Simulation summary

crystal, space group, functional, calculated VBM–CBM gap [eV], experimental value
KSbBr4, No. 15, HSE06 hybrid DFT, 3.48, -
Li2MgCd3, No. 65, r2SCAN meta-GGA, 0.00, -
SnAsI, No. 156, r2SCAN+rVV10, 0.93, -
K6Ti2O7, No. 14, HSE06 hybrid DFT, 5.13, -
Pt3Bi2, No. 166, r2SCAN+rVV10, 0.00, -
KAgMgTe2, No. 156, HSE06 hybrid DFT, 1.74, -
NaLi2NbSe4, No. 5, DD-r2SCANH with spin-orbit coupling, 2.34, -
MgGa2Te4, No. 82, evGW0, 2.70, -
BeGaBO4, No. 82, HSE06 hybrid DFT, 6.42, -
NaBeF3, P21/c, r2SCAN+rVV10, 8.04, -
delta-Mg(BH4)2, -, HSE06 hybrid DFT, 6.70, -
Li2TiTeO6, R3, DD-r2SCANH with spin-orbit coupling, 4.85, Li2TiTeO6 (Pnn2): band gap 3.67 eV
VO(OH)2, No. 46, r2SCAN+D4, 1.42, -
ZnGeAsP, No. 3, HSE06 hybrid DFT, 1.17, -
Nb2AuZn3, No. 166, r2SCAN meta-GGA, 0.00, -
MnSbTe2I, P3m1, HSE06 hybrid DFT, 1.19, -